Computed values

compound; space group; case; method; remark; result; experiment
tetragonal SrTi3O6; P4/mmm; -; vdW-DF-cx; -; magnetic moment 0.19 μB/atom; -
tetragonal Pb2SnTi3O9; P4/mmm; P = 2 GPa; LDA; -; volume 11.6 Å3/atom; -
WMo3S3Te5; Pm; +0.8% biaxial strain in the (001) plane; rev-vdW-DF2; -; volume 23.2 Å3/atom; -
rhombohedral CdIn4As4S; R3m; (10-10) in-plane biaxial strain of +0.5%; r2SCAN; -; "strain-induced change in total energy 0.414 meV per atom; direction-averaged in-plane stress σip (positive for tension) 0.495 GPa"; -
hexagonal GaP; P63mc; lattice parameters set to InP values; MACE-MPA-0 (machine-learned potential); -; "VRH shear modulus G 28.04 GPa; Young's modulus E in the Hill approximation 56.01 GPa; single-crystal elastic constant C11 56.74 GPa; single-crystal elastic constant C12 2.15 GPa; single-crystal elastic constant C13 -1.88 GPa; single-crystal elastic constant C33 57.35 GPa"; unstrained GaP (F-43m): shear modulus 56.5 GPa, Young's modulus 142 GPa
HfZr3O8; C2/m; at 4 GPa; r2SCAN; doubtful; directionally averaged hole effective mass (harmonic mean) 0.705 m0; -
monoclinic TiMoNb3Ru5; Pm; -; PBE; -; "distance from molybdenum to the closest atom in its first coordination shell 2.565 Å; maximum first-shell bond length around molybdenum 2.658 Å"; -
Mo2S3Se; P21/m; +1.5% uniaxial strain along [010]; PBE+D3(BJ); -; "length of lattice vector a 5.483 Å; unit-cell parameter b 3.227 Å; c-axis length 12.26 Å; mass density 5.621 g cm⁻³; mean nearest-neighbour (NN) spacing 2.416 Å; distance from selenium to the closest atom in its first coordination shell 2.517 Å"; -
orthorhombic Cu2WS2Se2; Fmm2; ε_[010] = +1.6%, uniaxial; PET-OMat-S+D3(BJ) (machine-learned potential); -; volume 21.5 Å3/atom; -
monoclinic LaMn2Pt2As6; C2/c; -; PBE; -; volume 19.2 Å3/atom; -
cubic Cs3Bi; Fm-3m; -; GW (G0W0@PBE); -; calculated VBM–CBM gap 1.05 eV; band gap 0.55 eV (β)
cubic HfN; F-43m; (001) in-plane biaxial strain of -2.4%; PET-MAD-S 1.6 (machine-learned potential); -; volume 14.4 Å3/atom; unstrained HfN (Fm-3m): volume 11.53 Å³/atom (diffraction)
rhombohedral ordered In0.8Al0.2N; R3m; -; optB88-vdW; -; volume 15.2 Å3/atom; -
InN; -; -; PBE0; -; calculated lowest direct bandgap 1.266 eV; band gap 0.7 eV (wurtzite, 298 K, approximate)
monoclinic GaAl6NAs6; Cm; -; rSCAN; -; directionally averaged hole effective mass (harmonic mean) 0.259 m0; -
trigonal ordered Ga0.5Al0.5N; P3m1; P3m1-type order, 33% pairs of dissimilar atoms; PBEsol; -; volume 10.9 Å3/atom; -
tetragonal SmCr4Ge2; I4/mcm; -; PBE; -; volume 16.4 Å3/atom; -
monoclinic Fe3CoB4; Pm; -2.25% biaxial strain in (001), no Poisson relaxation; PBE; -; "mean nearest-neighbour (NN) spacing 1.926 Å; distance from cobalt to the closest atom in its first coordination shell 2.069 Å; maximum first-shell bond length around cobalt 2.117 Å"; -
ordered PbS0.25Se0.25Te0.5; -; sheet; rev-vdW-DF2; doubtful; directionally averaged hole effective mass (harmonic mean) 0.278 m0; -
CuPt-ordered GaP0.5As0.5; -; -; r2SCAN; -; volume 21.5 Å3/atom; -
rhombohedral Ba2PCl; R-3m; ε_[1-100] = +1.5%, uniaxial; PBE; -; volume 37.1 Å3/atom; unstrained Ba2PCl (R-3m): volume 35.15 Å³/atom (diffraction)
CdZn3Se4; Cm; at 12 GPa; MACE-MPA-0+D3(BJ) (machine-learned potential); -; volume 20.9 Å3/atom; -
matlockite-type PbFBr; -; -; WC; doubtful: it relaxed to a cell whose proportions differ from the given one's by over 8%; calculated VBM–CBM gap 2.43 eV; -
tetragonal ZrNbO4; P4/mmm; -; optB88-vdW; -; density of states within about 0.2 eV of the Fermi energy 0.725 states/eV per atom; -